Computed values

Crystal  Symmetry  Case  measured  Method  Remark  Result
In3PAs2  P3m1  (11-20) surface, 8.5 Å film  bulk In3PAs2 (alloy, F-43m): band gap 0.7 eV (0 K, transmission edge and photoluminescence)  DFT-HSE06  -  calculated band gap 1.68 eV
cobalt metal  -  (0001) thin film, about 12 Å thick, with rhodium in place of the outermost cobalt  -  DFT-PBE  -  mean distance to the nearest neighbour 2.475 Å; height between the outermost atoms 10.30 Å; distance from a replaced site to the nearest atom of the rest of the film 2.578 Å
CsSi  Cmcm  neutral Cs vacancy, 36-atom cell  -  DFT-PBEsol  -  mean outward shift of the defect site's first shell of neighbours -0.034 Å; largest shift of a host atom 0.278 Å
In3As2Sb  P3m1  -  -  HSEsol  -  calculated gap between filled and empty levels 0.128 eV
Li7Pb2  #65  neutral vacant lithium site (VLi) (site 1 of 6), simulation box of 36 atoms  -  r²SCAN+rVV10  -  density of states within about 0.4 eV of the Fermi level 0.180 states/eV per atom
LaZrBr2  #160  2D slab, 3-layer  -  PBE+D3(BJ)  -  mean distance to the nearest neighbour 2.914 Å; height between the outermost atoms 26.30 Å; mean spacing of the layers 9.797 Å
ScSn3  #194  neutral scandium antisite on the tin site (ScSn), 24-atom supercell, Sc-rich conditions  -  DFT-r2SCAN  doubtful: it includes the strain energy of another functional's geometry  formation energy -1.90 eV
Ga3AlP2As2  #25  substitutional cadmium impurity at the gallium site (CdGa) (site 1 of 3), 8.33% Cd doping  -  DFT-PBE  -  lattice constant a 3.968 Å; lattice constant b 3.993 Å; lattice constant c 11.36 Å; mean distance from the doped site to its 4 nearest neighbours 2.573 Å; change in volume per atom 1.289 %
alpha-Ta2C  P-3m1  -  -  DFT-r2SCAN  doubtful  mean Fermi velocity 4.548 10⁵ m/s
MoNi  P4/mmm  (101) surface, 6.4 Å film  -  DFT-PBE  -  calculated band gap 0.00 eV
Hg2ZnTeS2  Cm  -  -  DFT-r2SCAN  -  lattice constant a 7.361 Å; lattice constant b 12.50 Å; lattice constant c 4.246 Å
PdNiGe  #31  (100) facet, d_slab = 3.9 Å  -  DFT-PBEsol  -  mean distance to the nearest neighbour 2.419 Å; distance between the film's outermost nuclei 2.686 Å; shortest distance between two atoms 2.350 Å
Sn2ZrTiO6  #99  -  -  DFT-PBE  -  volume 14.3 Å³ per atom
tin(IV) oxide  #61  (010) facet, d_slab = 4.8 Å  bulk SnO2 (P42/mnm): band gap 3.6 eV (300 K, optical)  HSE03  -  calculated band gap 3.70 eV
CuAl3  #12  substitutional gallium impurity at the aluminum site (GaAl) (next to 8 Al and 4 Cu), 2.08% Ga doping  -  DFT-PBEsol  -  lattice constant a 9.038 Å; lattice constant b 2.794 Å; lattice constant c 4.757 Å; mean distance from the doped site to its 12 nearest neighbours 2.786 Å; change in volume per atom -0.085 %
MgZn2Cd3O6  C2  -  -  SevenNet-0+D3(BJ) (machine-learned potential)  -  formation energy -1.45 eV per atom
w-BN  P63mc  (10-10) surface, 11.1 Å film  BN (cubic, F-43m): electron affinity -0.3 eV  PBE+D2  -  electron affinity 2.59 eV
orthorhombic calcium dihydride  -  -  volume 12.23 Å³/atom (293 K, diffraction)  DFT-PBE  -  volume 11.9 Å³ per atom
Bi2Sb2S3Te2Se  #8  2D slab, thickness 1 layer  -  PBE+D3(BJ)  -  electron effective mass 0.17 electron masses
tetragonal γ-lithium aluminium oxide  -  (001) facet, d_slab = 9.4 Å  -  DFT-PBE  -  ionization energy 6.29 eV
YFe3  #166  substitutional cobalt impurity at the iron site (CoFe) (site 1 of 3), 3.7% Co doping  -  DFT (LDA)  -  density of states within about 0.4 eV of the Fermi level 1.000 states/eV per atom; spin polarisation near the Fermi level -17.89 %; net spin moment of the cell 49.65 μB; largest spin moment on one atom 2.271 μB
W2GeSi  P-6m2  (11-20) surface, 6.3 Å film  -  PET-OMat-S (machine-learned potential)  -  surface energy 1.49 J/m²
TiVO4  #119  -  -  DFT-PBE  -  largest spin moment on one atom 0.784 μB
Si3CGe2  Cm  neutral Si vacancy (next to 2 C), 30-atom cell  -  revPBE  -  density of states within about 0.4 eV of the Fermi level 0.249 states/eV per atom
silicon(IV) oxide  #141  (100) facet, d_slab = 5.3 Å  SiO2 (amorphous): ionisation energy 9.4 eV  DFT (LDA)  -  ionization energy 7.11 eV
ZrO2  P42/nmc  (100) surface, 10.8 Å film  ZrO2 (phase not stated): electron affinity 2.5 eV  DFT-PBEsol  -  electron affinity 2.36 eV
Sb2S3  R-3m  -  Sb2S3 (Pnma): volume 24.36 Å³/atom (diffraction)  PBE+D3(BJ)  -  volume 23.5 Å³ per atom
molybdenum monophosphide  #156  neutral phosphorus antisite on the molybdenum site (PMo), biaxial ε∥ = +2.4% on (0001), 36 atoms/cell  -  DFT-PBEsol  -  mean outward shift of the defect site's first shell of neighbours 0.027 Å; largest shift of a host atom 0.070 Å
magnesium metavanadate  #12  -  -  DFT-PBEsol  -  static dielectric constant 11.5
ThCr2Si2-type BaNi2As2  -  (100) facet, d_slab = 8.3 Å  -  DFT-PBE  -  mean distance to the nearest neighbour 2.529 Å; distance between the film's outermost nuclei 6.559 Å; shortest distance between two atoms 2.294 Å
Ag4Bi4Se7S  #160  -  -  DFT-PBEsol  -  density 8.196 g/cm³; mean distance to the nearest neighbour 2.809 Å; lattice constant a 8.228 Å; lattice constant c 19.20 Å; mean distance from Se to its 6 nearest neighbours 2.875 Å; mean distance from S to its 6 nearest neighbours 2.807 Å
BiSbSeTe2  -  Zn substituting for Sb in a sheet, 14.3% Zn  -  DFT-HSE06  -  calculated widest gap near the Fermi level 1.061 eV; calculated gap between filled and empty levels 0.092 eV; largest spin moment on one atom 0.040 μB